## HfZr4N5 in I4/m, No. 87, under uniaxial strain of -0.5% in the [001] direction
DFT-LDA results
average volume per atom: 12 Å³/atom

## MnFe4Pd2Ni3 in P4mm, No. 99, under uniaxial strain of +1.5% in the [100] direction
GGA-PBE results
average volume per atom: 13 Å³/atom

## Mn3Ge in Pm-3n, No. 223, under uniaxial strain of +1% in the [001] direction
GGA-PBEsol results
average volume per atom: 11 Å³/atom

## HgZn5S5Te in P3m1, No. 156
GGA-PBE results
average volume per atom: 23 Å³/atom

## ZrSnS3Se in P3m1, No. 156
PBE+D3(BJ) results
average volume per atom: 23 Å³/atom

## NaCl-type yttrium phosphide
GGA-PBEsol results
average volume per atom: 22 Å³/atom
expt.: volume = 22.57 Å³/atom (diffraction)

## Zn3CdS2SeTe in Cm, No. 8
GGA-PBEsol results
average volume per atom: 23 Å³/atom

## HgZnSeTe in R3m, No. 160, (0001)-plane biaxial strain: +2.4%
PET-OMAD-S+D3(BJ) (machine-learned potential) results
average volume per atom: 28 Å³/atom

## β-sodium disulfide in P63/mmc, No. 194, under uniaxial strain of -0.5% in the [0001] direction
PBE+D4 results
average volume per atom: 22 Å³/atom
expt.: unstrained NaS (R-3m): volume = 26.23 Å³/atom (diffraction)

## potassium arsenide in Fm-3m, No. 225
PET-MAD-S 1.6 (machine-learned potential) results
average volume per atom: 33 Å³/atom
expt.: K3As (P63/mmc): volume = 36.99 Å³/atom (diffraction)

## ZrTi3O8 in C222, No. 21, under uniaxial strain of +0.5% in the [010] direction
PBEsol+U results
average volume per atom: 12 Å³/atom

## SnSiO4 in F-43m
GGA-PBE results
average volume per atom: 23 Å³/atom

## Hf2Ti3N5 in R-3m, No. 166
PET-MAD-S 1.6 (machine-learned potential) results
average volume per atom: 10 Å³/atom

## MgIn2O4 in I4/mmm
SevenNet-0 (machine-learned potential) results
average volume per atom: 12 Å³/atom

## B2 CoGa in Pm-3m, No. 221
GGA-PBE results
average volume per atom: 12 Å³/atom
expt.: volume = 11.98 Å³/atom (diffraction)

## BiSbSe3 in Cm, No. 8, P = 1.5 GPa
PET-OMat-S+D3(BJ) (machine-learned potential) results
average volume per atom: 26 Å³/atom